UMo13P9 (space group P-6m2); r2SCAN; volume per atom 14.6 Å3/atom; vs measured: volume = 14.57 Å³/atom (diffraction)
HfW2O6 (hafnium tungsten oxide) (space group P42/mnm, no. 136), no spin; r2SCAN; E_f -2.50 eV atom⁻¹
SrAl2O4 (space group P21); r2SCAN; density 3.56 g/cm^3; formation energy ΔE_cp relative to the most competing phases -7 meV per atom; crystal binding energy relative to isolated atoms 6.23 eV atom⁻¹
LiSmS2 (lithium samarium sulfide) (space group R-3m, no. 166); vdW-DF-cx; density 4.42 g/cm^3; formation energy ΔE_cp relative to the most competing phases 9 meV per atom
K2ZnP2O7 (space group P42/mnm, no. 136); r2SCAN+rVV10; bulk elastic modulus 55 GPa
NaBrF4 (space group I4/mcm); r2SCAN; E_f -1.68 eV atom⁻¹
rutile NiF2 (space group P42/mnm, no. 136); HSE06; computed E_g 5.98 eV; vs measured: band gap = 9.0 eV
LiBiPd2O4 (lithium bismuth palladium oxide) (space group P4/nmm, no. 129); r2SCAN; bulk elastic modulus 84 GPa
Mg2MnCrO6 (magnesium manganese chromium oxide) (space group P1, no. 1); r2SCAN+U; E_f -2.41 eV atom⁻¹
Ag5(HF2)2F8 (space group C2/m); r2SCAN (remark: the magnetic order is undecided); net spin moment 0.05 μB per atom
Na4AgWO6 (sodium silver tungsten oxide) (space group C2/m, no. 12); r2SCAN; net spin moment 0.00 μB per atom
double perovskite Ca2MgWO6; r2SCAN; G-modulus 86.9 GPa; Young's modulus 219 GPa